Formula & Space group & System & Method & Remark & Result & experiment \\
\hline
In$_5$GaN$_6$ & P3m1, no. 156 & neutral H interstitial, periodic cell with 36 atoms & BLYP & - & computed occupied-unoccupied gap 0.000 eV & - \\
Ag$_3$Br$_2$I & I4/mmm, no. 139 & - & PBEsol & - & elastic stiffness constant C$_{13}$ 37.10 GPa; elastic stiffness constant C$_{33}$ 83.04 GPa; elastic stiffness constant C$_{44}$ 8.15 GPa & - \\
InGaY2N4 & P-42m & Zn substituting for In, 1 in 4 & PBE & doubtful: the moment doesn't fit the electron count, so bands are partly filled on this k-mesh & net spin magnetization integrated over the cell 0.693 Bohr magnetons; highest spin moment of any atom 0.064 Bohr magnetons & - \\
hcp Au & P6$_3$/mmc, no. 194 & (0001) surface plane, thickness t = 7.3 Å & PBEsol & - & surface energy 0.94 J/m2 & Au (Fm-3m): mean surface energy 1.4 J/m² (solid-vapor) \\
Y2GeSiO7 & Cm & - & r2SCAN+rVV10 & - & computed widest gap in the density of states around E$_F$ 4.870 eV; computed occupied-unoccupied gap 4.870 eV & - \\
SnSiGeC & Imm2 & - & r2SCAN & - & volume per atom 17.9 Å3/atom & - \\
CaCo$_2$As$_2$ & I4/mmm, no. 139 & Co-site Cu, 25% Cu-doped & PBEsol & - & a 3.996 Å; c-axis lattice parameter 10.12 Å; mean distance between the dopant and its 4 nearest neighbours 2.379 Å; relative change in volume per atom 1.964 % & - \\
MoSiC$_2$ & R3m, no. 160 & Si-site In, 1 out of 7 & LDA & - & average DOS within approximately ±0.4 eV of the Fermi level 0.444 states/eV per atom & - \\
MoVS$_2$Te$_2$ & P3m1, no. 156 & - & LDA & - & average DOS within approximately ±0.4 eV of the Fermi level 0.407 states/eV per atom; spin polarisation in the vicinity of the Fermi level -18.11 %; highest spin moment of any atom 0.578 Bohr magnetons & - \\
SnPS$_3$ & Pc, no. 7 & - & rVV10 & - & a 6.675 Å; b 7.526 Å; c-axis lattice parameter 11.39 Å & a = 6.529, b = 7.485, c = 11.317 Å (on the paper's own axes) \\
In3GaTe2Se2 & P3m1 & Cl substituting for Se (next to 3 Ga), 1 in 8 & PBE+D4 & doubtful: the moment doesn't fit the electron count, so bands are partly filled on this k-mesh & net spin magnetization integrated over the cell 0.556 Bohr magnetons; highest spin moment of any atom 0.054 Bohr magnetons & - \\
NiCuAl & Imm2, no. 44 & (010) surface plane, thickness t = 8.3 Å & PBE & - & surface energy 1.81 J/m2 & - \\